[r²SCAN+U] Ni2GeO4 in Pnma: formation enthalpy = -1.54 eV atom⁻¹
[r2SCAN] Y5Sb3 in P63/mcm: density = 6.08 g/cm3, energy above the convex hull of competing phases = -17 meV per atom, atomization energy per atom = 4.62 eV atom⁻¹, density of states at the Fermi level = 0.61 per eV per atom
[LDA] CoRu3 in P63/mmc: total magnetic moment per atom = 0.00 Bohr magnetons per atom
[LDA] Sc4In3Al in P4/mmm: shear modulus G = 40 GPa, Young modulus = 103 GPa
[r2SCAN] rhombohedral BiAlO3 in R3c: r2SCAN phonon thermal conductivity in the a direction at 300 K from Boltzmann transport theory = 4.59 W/(m K), κL along b at 300 K (r2SCAN, phonon BTE) = 4.59 W/(m K), c-axis lattice thermal conductivity at 300 K from the Boltzmann transport equation with r2SCAN = 4.80 W/(m K), phonon mean free path at 50% cumulative lattice thermal conductivity at 300 K (BTE, r2SCAN) = 40.0 nm, κL (avg., isotopically pure, 300 K, r2SCAN-BTE) = 4.66 W/(m K), τ_4ph⁻¹/τ_tot⁻¹ for heat-carrying modes (r2SCAN-BTE, T = 300 K) = 16.1 %
[PBEsol] Rh2Pd3 in R-3m, (01-15) surface: surface energy per unit area = 1.95 J/m2
[r2SCAN] TaMn3Ni12 in Im-3m: density = 9.55 g/cm3, energy above the convex hull of competing phases = 12 meV per atom, atomization energy per atom = 4.82 eV atom⁻¹, density of states at the Fermi level = 0.65 per eV per atom
[r²SCAN+U] corundum-type In2O3 in R-3c: average volume per atom = 12.8 Å^3/atom; vs observed: volume 12.61 Å³/atom (diffraction)